Calculated properties

Task: estimate the r2SCANh result for B1 PbS (structure relaxed with r2SCAN+rVV10).
Answer: calculated minimum direct band gap 0.96 eV
In the lab, it shows a smallest direct gap of 0.41 eV (rocksalt, 300 K).

Q: What does LC-ωPBE give for zircon DyVO4 (geometry: r2SCAN) (remark: 4f levels left out)?
A: The calculated minimum direct band gap is 9.96 eV.
Experimentally, it has an optical gap of 3.72 eV (roughly, at an unstated temperature, by diffuse reflectance, on a polycrystal).

Q: What does revPBE+D3 give for LuNi2B2C (space group I4/mmm, No. 139)?
A: The elastic constant C33 is 328 GPa, the elastic constant C44 is 59.0 GPa and the elastic constant C66 is 161 GPa.
Experimentally, LuNi2B2C (I4/mmm) has a C33 of 306.8 GPa (77 K, ultrasonic phase method), a C44 of 59.7 GPa (77 K, ultrasonic phase method) and a C66 of 157.1 GPa (77 K, ultrasonic phase method).

Q: What does r2SCAN give for WOF4 (space group P-1)?
A: The calculated minimum direct band gap is 4.96 eV.

Q: What does r2SCAN+D4 give for Li3N (space group P6/mmm, No. 191)?
A: The volume per atom is 10.8 Å³ per atom.
As measured, it has a volume of 11.36 Å³/atom (diffraction).

Q: What does SCAN give for chalcopyrite ZnGeP2?
A: The volume per atom is 19.8 Å³ per atom.
Measurements on it find a volume of 20.05 Å³/atom (diffraction).

Q: What does r2SCAN give for L12 PdCu3 (space group Pm-3m)?
A: The a-axis length is 3.678 Å.
In experiments on PdCu3 (Pm-3m), a = 3.662 Å (α', ordered Cu3Au type).

Task: estimate the PBEsol result for spinel CdCr2O4 (geometry: r2SCAN+U) (remark: on the structure from r²SCAN+U).
Answer: electronic part of the relative permittivity (εel) 6.58
In the lab, CdCr2O4 (Fd-3m) shows an electronic permittivity of 4.6 (cubic spinel, single crystal, infrared reflectivity fit).

Task: estimate the revTPSS result for ZnS2 (space group Pa-3).
Answer: formation energy per atom -0.38 eV per atom

Task: estimate the MS2 result for LaNi (space group Cmcm, No. 63).
Answer: a-axis length 3.805 Å, cell length b 10.727 Å and c 4.312 Å
Experimentally, it has a = 3.907, b = 10.81, c = 4.396 Å (on the paper's own axes).

Task: estimate the optB86b-vdW, Reuss's bound, as under hydrostatic pressure result for magnesite (MgCO3) (space group R-3c, No. 167).
Answer: bulk modulus B0 107 GPa
In the lab, MgCO3 (R-3c) shows a bulk modulus of 113.8 GPa (calcite-type rhombohedral, acoustic measurement).

Task: estimate the revPBE result for rocksalt PbTe.
Answer: vL 2.92 km s⁻¹, transverse speed of sound 1.72 km s⁻¹ and characteristic Debye temperature Θ 165 K
As measured, it has a longitudinal speed of sound of 2900 m/s, or 2.9 km/s (NaCl type), a transverse speed of sound of 1610 m/s (300 K, ultrasonic pulse-echo) and a Debye temperature of 125 K (cubic, single crystal).